DFT results

Formula & Symmetry & Case & Method & Remark & Calculated energy gap [eV] & experiment \\
\hline
fluorite hafnium dioxide & - & - & PBEsol & - & 3.69 & HfO2 (monoclinic, P21/c): band gap = 5.31 eV (powder, 300 K, diffuse reflectance) \\
orthorhombic Pb₃ZrTi₂O₉ & Pmm2 & (001) biaxial strain, ε = +2% & HSE06 & - & 3.38 & - \\
Ta2Ir3Pt3B2 & P4mm & on the lattice of Hf2Ir3Pt3B2 & r2SCAN & - & 0.00 & - \\
L10 AuAg & - & under uniaxial strain of +3% in the [100] direction, other dimensions fixed & LDA & - & 0.00 & - \\
Ti2N2ClBr & Pmm2 & - & PBEsol0 & - & 2.27 & - \\
PbBi2TiO6 & Pmm2 & - & HSE06 & - & 2.61 & - \\
rhombohedral ZrNb₃C₄ & R3̄m & - & PBE & - & 0.00 & - \\
tetragonal CsLiSnN₂ & P4̄m2 & - & HSE06 & - & 1.54 & - \\
MnSiCl6 & R3 & - & rev-vdW-DF2 & - & 1.60 & - \\
orthorhombic InGaN₂ & Pmc2₁ & +1.5% uniaxial deformation along [010] & PBE+D4 & - & 0.47 & In0.5Ga0.5N (alloy, wurtzite, P63mc): band gap = 1.75 eV (film, 295 K, optical absorption) \\
orthorhombic Fe₆Co₅Ni & Cmmm & (100) biaxial strain, ε = -1% & PBE & - & 0.00 & - \\
NbAl5 & P6322 & - & WC & - & 0.00 & - \\
Ti₂S₃Se & - & two-dimensional structure & PBEsol & - & 0.00 & - \\
trigonal CdMnTe₂ & P3m1 & - & HSE03 & not the ground state & 1.50 & CdMnTe2 (alloy, F-43m): band gap = 2.2 eV (293 K, optical absorption edge) \\
BaSrSnTiO6 & Pmm2 & - & GW (G0W0 from PBE) & - & 4.57 & - \\
monoclinic Cd₄SbB₃O₁₀ & Cm & - & HSE06@PBE & - & 2.80 & - \\